We ran DFT-PBEsol on Hf4VTa5Si6 (P3, no. 143) and found that its density is 11.68 g/cm³, its mean distance to the nearest neighbour is 2.609 Å, its lattice constant a is 7.606 Å, its lattice constant c is 5.216 Å and its mean distance from the V site to its 8 nearest neighbours is 2.619 Å.

We ran DFT-PBE on VNb2CN2 (P-3m1, no. 164) and found that its density is 7.421 g/cm³, its mean distance to the nearest neighbour is 2.151 Å, its lattice constant a is 3.085 Å, its lattice constant c is 7.515 Å and its mean distance from the V site to its 6 nearest neighbours is 2.114 Å.

We ran DFT-PBE on TiZr2SiO8 (Cmm2, no. 35) and found that its density is 4.800 g/cm³, its mean distance to the nearest neighbour is 1.911 Å, its lattice constant a is 6.562 Å, its lattice constant b is 6.627 Å, its lattice constant c is 6.148 Å and its mean distance from the Ti site to its 6 nearest neighbours is 1.989 Å.

When Al2PCl (P-6m2, no. 187) is calculated with rev-vdW-DF2, the density is 1.891 g/cm³, the mean distance to the nearest neighbour is 2.272 Å, the lattice constant a is 3.797 Å, the lattice constant c is 16.94 Å and the mean distance from the Cl site to its first shell of neighbours is 2.121 Å.

When Ni3Fe (Pmmn) is calculated with DFT-PBEsol, the density is 9.105 g/cm³, the mean distance to the nearest neighbour is 2.450 Å, the lattice constant a is 3.994 Å, the lattice constant b is 4.943 Å, the lattice constant c is 4.284 Å and the shortest distance from Ni to another atom is 2.447 Å.

We ran DFT-r2SCAN on Hf2ZrNbO8 (P2, no. 3) and found that its density is 6.707 g/cm³, its mean distance to the nearest neighbour is 2.046 Å, its lattice constant a is 5.654 Å, its lattice constant b is 5.647 Å, its lattice constant c is 5.901 Å and its β of the conventional cell is 118.5 °.

When Ag3In3BiSb (Pm, no. 6) is calculated with DFT-r2SCAN, the density is 8.391 g/cm³, the mean distance to the nearest neighbour is 2.839 Å, the lattice constant a is 5.694 Å, the lattice constant b is 4.485 Å, the lattice constant c is 7.760 Å and the β of the conventional cell is 94.22 °.

We ran DFT-PBE on Rb2SnF6 (P-3m1) and found that its density is 4.087 g/cm³, its mean distance to the nearest neighbour is 2.232 Å, its lattice constant a is 6.186 Å, its lattice constant c is 4.949 Å and its mean distance from the Rb site to its 12 nearest neighbours is 3.118 Å.

We ran DFT-PBEsol on KLaHf2S6 (P4/mmm, no. 123) and found that its density is 5.140 g/cm³, its mean distance to the nearest neighbour is 2.638 Å, its lattice constant a is 4.898 Å, its lattice constant c is 9.796 Å and its mean distance from the S site to its 2 nearest neighbours is 2.465 Å.

We ran DFT-PBEsol on ordered Ga0.75Al0.25N (R-3m, no. 166) and found that its density is 6.652 g/cm³, its mean distance to the nearest neighbour is 2.081 Å, its lattice constant a is 2.954 Å, its lattice constant c is 28.96 Å and its mean distance from the Ga site to its 6 nearest neighbours is 2.102 Å.

We ran DFT-PBEsol on Ti3Se4 (C2/m, no. 12) and found that its density is 5.813 g/cm³, its mean distance to the nearest neighbour is 2.537 Å, its lattice constant a is 13.38 Å, its lattice constant b is 3.471 Å, its lattice constant c is 6.385 Å and its β of the conventional cell is 117.7 °.

We ran rev-vdW-DF2 on SbB3N4 (P-6m2, no. 187) and found that its density is 3.856 g/cm³, its mean distance to the nearest neighbour is 1.737 Å, its lattice constant a is 3.007 Å, its lattice constant c is 11.56 Å and its mean distance from the Sb site to its 3 nearest neighbours is 1.736 Å.

We ran DFT-PBEsol on SrAl2SnO6 (P4/mmm, no. 123) and found that its density is 5.766 g/cm³, its mean distance to the nearest neighbour is 1.993 Å, its lattice constant a is 3.738 Å, its lattice constant c is 7.342 Å and its mean distance from the Sn site to its 12 nearest neighbours is 2.546 Å.

We ran DFT-PBE on Ti2NI (P-6m2, no. 187) and found that its density is 6.312 g/cm³, its mean distance to the nearest neighbour is 2.400 Å, its lattice constant a is 3.237 Å, its lattice constant c is 6.859 Å and its mean distance from the I site to its 6 nearest neighbours is 2.886 Å.

When Sr3Fe2O5I2 (I4/mmm) is calculated with PBE+D3(BJ), the density is 5.405 g/cm³, the mean distance to the nearest neighbour is 2.343 Å, the lattice constant a is 3.954 Å, the lattice constant c is 27.83 Å and the mean distance from the I site to its 18 nearest neighbours is 3.862 Å.

When NbMoS2Se2 (P3m1, no. 156) is calculated with PBE+D3(BJ), the density is 5.917 g/cm³, the mean distance to the nearest neighbour is 2.476 Å, the lattice constant a is 3.288 Å, the lattice constant c is 12.32 Å and the mean distance from the Nb site to its 6 nearest neighbours is 2.516 Å.

We ran DFT-PBE on ZrWO4 (P2/c) and found that its density is 6.869 g/cm³, its mean distance to the nearest neighbour is 2.020 Å, its lattice constant a is 5.717 Å, its lattice constant b is 5.732 Å, its lattice constant c is 5.770 Å and its β of the conventional cell is 119.9 °.

We ran DFT-PBE on Rb2AuInI6 (P4/mmm, no. 123) and found that its density is 4.846 g/cm³, its mean distance to the nearest neighbour is 3.173 Å, its lattice constant a is 5.949 Å, its lattice constant c is 12.05 Å and its mean distance from the Rb site to its 12 nearest neighbours is 4.233 Å.

We ran DFT-PBEsol on CdSnSTe (P3m1) and found that its density is 5.040 g/cm³, its mean distance to the nearest neighbour is 2.709 Å, its lattice constant a is 4.147 Å, its lattice constant c is 8.645 Å and its mean distance from the Sn site to its 4 nearest neighbours is 3.035 Å.

When Y2In3BN6 (Cm) is calculated with DFT-PBE, the density is 5.714 g/cm³, the mean distance to the nearest neighbour is 2.002 Å, the lattice constant a is 12.31 Å, the lattice constant b is 3.710 Å, the lattice constant c is 7.911 Å and the β of the conventional cell is 96.78 °.

When WReS2Se2 (P-6m2) is calculated with PBE+D3(BJ), the density is 9.018 g/cm³, the mean distance to the nearest neighbour is 2.473 Å, the lattice constant a is 3.156 Å, the lattice constant c is 12.64 Å and the mean distance from the Re site to its 6 nearest neighbours is 2.536 Å.

We ran DFT-PBEsol on ordered In0.875Al0.125P0.375Sb0.625 (P3m1, no. 156) and found that its density is 5.252 g/cm³, its mean distance to the nearest neighbour is 2.645 Å, its lattice constant a is 4.392 Å, its lattice constant c is 29.01 Å and its mean distance from the P site to its 4 nearest neighbours is 2.593 Å.

When Hg3Se2Te (P-3m1, no. 164) is calculated with DFT-r2SCAN, the density is 9.726 g/cm³, the mean distance to the nearest neighbour is 2.908 Å, the lattice constant a is 4.138 Å, the lattice constant c is 10.22 Å and the mean distance from the Hg site to its 6 nearest neighbours is 2.935 Å.

We ran DFT-PBEsol on TiNbN2 (P4/mmm, no. 123) and found that its density is 7.045 g/cm³, its mean distance to the nearest neighbour is 2.142 Å, its lattice constant a is 3.047 Å, its lattice constant c is 4.284 Å and its mean distance from the Ti site to its 6 nearest neighbours is 2.151 Å.

In the lab, CsHgF3 (Pm-3m) shows a = 4.57 Å (cubic perovskite). When cubic perovskite CsHgF3 (Pm-3m) is calculated with DFT-PBEsol, the density is 6.746 g/cm³, the mean distance to the nearest neighbour is 2.480 Å, the lattice constant a is 4.581 Å and the mean distance from the Hg site to its 6 nearest neighbours is 2.290 Å.

We ran DFT (LDA) on MnCrGa2 (Fm-3m) and found that its density is 8.287 g/cm³, its mean distance to the nearest neighbour is 2.522 Å, its lattice constant a is 5.823 Å and its mean distance from the Cr site to its 8 nearest neighbours is 2.522 Å.

We ran PBE+D3(BJ) on NbReS4 (P-6m2) and found that its density is 6.354 g/cm³, its mean distance to the nearest neighbour is 2.425 Å, its lattice constant a is 3.256 Å, its lattice constant c is 11.60 Å and its mean distance from the Nb site to its 6 nearest neighbours is 2.455 Å.

In the lab, CuZr (Pm-3m) shows a = 3.262 Å (CsCl type). In the lab, CuZr (amorphous, metallic glass) shows a density of 7.33 g/cm³. We ran DFT-PBEsol on CuZr (Pm-3m) and found that its density is 7.659 g/cm³, its mean distance to the nearest neighbour is 2.793 Å, its lattice constant a is 3.225 Å and its shortest distance from Cu to another atom is 2.793 Å.

In the lab, CdTe (F-43m) shows a density of 5.84 g/cm³. We ran DFT-PBEsol on rocksalt cadmium telluride and found that its density is 7.389 g/cm³, its mean distance to the nearest neighbour is 2.999 Å, its lattice constant a is 5.998 Å and its mean distance from the Cd site to its 6 nearest neighbours is 2.999 Å.

When CuMg4As3 (P-6m2, no. 187) is calculated with DFT-PBEsol, the density is 3.814 g/cm³, the mean distance to the nearest neighbour is 2.641 Å, the lattice constant a is 4.381 Å, the lattice constant c is 10.10 Å and the mean distance from the Mg site to its first shell of neighbours is 2.899 Å.

When Pb2TiO4 (I4/mmm, no. 139) is calculated with DFT-PBEsol, the density is 9.031 g/cm³, the mean distance to the nearest neighbour is 2.117 Å, the lattice constant a is 3.887 Å, the lattice constant c is 12.81 Å and the mean distance from the Pb site to its 9 nearest neighbours is 2.711 Å.

When YAgSb2 (P4/nmm) is measured, a = 4.276, c = 10.48 Å (polycrystal, quoted from Sologub et al.). When YAgSb2 (P4/nmm) is calculated with DFT-PBEsol, the density is 7.784 g/cm³, the mean distance to the nearest neighbour is 2.963 Å, the lattice constant a is 4.272 Å, the lattice constant c is 10.29 Å and the mean distance from the Y site to its 12 nearest neighbours is 3.273 Å.